Calculated properties

crystal & symmetry & system & theory & remark & result & experimental value \\
\hline
NbMoAl10 & No. 148 & - & TPSS & - & density of states within about 0.4 eV of the Fermi energy 0.223 states/eV per atom & - \\
BiSbTe3 & - & 2D form & PET-OMat-S+D3(BJ) (machine-learned potential) & - & average in-plane Young's modulus of the sheet 44.60 N/m & - \\
Zn3SeTe2 & No. 119 & uniaxial strain ∥ [001]: +2.4% & PBEsol & - & unit-cell parameter a 4.164 Å; c-axis length 18.11 Å; ρ_calc 5.609 g/cm^3; mean nearest-neighbour distance 2.552 Å; shortest bond length from Zn to its first coordination sphere 2.490 Å; longest Zn bond length in the first coordination shell 2.615 Å & - \\
Li2BiAsO6 & No. 83 & - & r2SCAN & - & ΔE_f -1.2 eV/atom & - \\
Cu2HgSnSe4 & No. 121 & same cell size and shape as Cu2HgSnS4 & PBE & - & mean nearest-neighbour distance 2.375 Å; avg. NN distance at the Se site (4 neighbors) 2.434 Å & - \\
Cu2InAlO4 & No. 164 & - & SevenNet-l3i5+D3(BJ) (machine-learned potential) & - & ΔE_f -1.5 eV/atom & - \\
1T-SnSSe & - & 50% unlike-species pairs, P3m1 ordering & PBE+D3(BJ) & - & unit-cell parameter a 3.749 Å; c-axis length 29.48 Å; ρ_calc 5.315 g/cm^3; mean nearest-neighbour distance 2.640 Å & - \\
ZrSiO4 & No. 216 & -0.5% equibiaxial strain in (110) & PBEsol & without LO-TO splitting & maximum zone-center phonon frequency (no LO-TO splitting) 1050 1/cm & unstrained ZrSiO4 (zircon, tetragonal, I41/amd): highest zone-centre phonon 1008 cm⁻¹ (Raman spectroscopy) \\
BaCu2As2 & No. 12 & - & RPBE & - & V/N 22 Å3/atom & - \\
zinc-blende AlAs & No. 216 & +2.25% biaxial strain parallel to (001), zero out-of-plane strain & PBEsol & - & static dielectric constant 12 & unstrained AlAs (zincblende, F-43m): static permittivity 10.1 (300 K) \\
NbW2CN2 & No. 8 & +0.75% equibiaxial strain in (001) & WC & - & calculated electronic band gap 0.0 eV & - \\
InScN2 & C2/m & - & PET-MAD-S 1.6+D3(BJ) (machine-learned potential) & - & incompressibility 199 GPa & - \\